Simulation summary

crystal & symmetry & system & functional & remark & computed VBM–CBM gap [eV] & expt. \\
\hline
PtCaBa & P4/nmm, No. 129 & (100) slab, film thickness 4.7 Å & PBEsol & - & 0.00 & - \\
Cu$_2$Pt$_3$ & P$\bar{3}$m1, No. 164 & (10$\bar{1}$0) slab, film thickness 7.0 Å & HSE06 & - & 0.00 & - \\
Au$_2$Ca$_2$Ba & I4/mmm, No. 139 & (100) slab, film thickness 4.8 Å & HSE06 & - & 0.00 & - \\
OsO2Cl2 & I4/mmm & sheet, 3 layers & HSE06+D3(BJ) & - & 0.00 & - \\
AuCa$_2$P & Cm, No. 8 & - & PBEsol & doubtful: it relaxed to a cell whose proportions differ from the given one's by over 8% & 0.26 & - \\
IrSi & P2$_1$/c, No. 14 & (010) slab, film thickness 20.5 Å & r2SCAN+SOC & - & 0.00 & - \\
chalcopyrite GaLiSe$_2$ & - & - & LDA & - & 1.97 & band gap = 3.4 eV (powder, optical band gap) \\
MnFeGe & Pmmn & (010) surface, 5.7 Å film & HSE12s & - & 0.00 & - \\
Ir$_2$CaSiGe & P4/nmm, No. 129 & (100) slab, film thickness 8.3 Å & HSE06 & - & 0.00 & - \\
Al$_3$In$_2$P$_4$Sb & Cm, No. 8 & (010) slab, film thickness 6.1 Å & PBEsol & - & 0.41 & - \\
PdPt$_2$Fe$_3$ & P4/mmm, No. 123 & (110) slab, film thickness 7.6 Å & HSE06 & - & 0.00 & - \\
Sc2Zr2N3 & C2/m & (001) surface, 10.9 Å film & HSE06 & - & 0.00 & - \\